Calculated properties

Q: What does r²SCAN+U give for gamma-trititanium pentoxide (C2/c, no. 15)?
A: The volume is 10.9 Å³/atom.
Measurements on it find a volume of 10.68 Å³/atom (300 K, diffraction).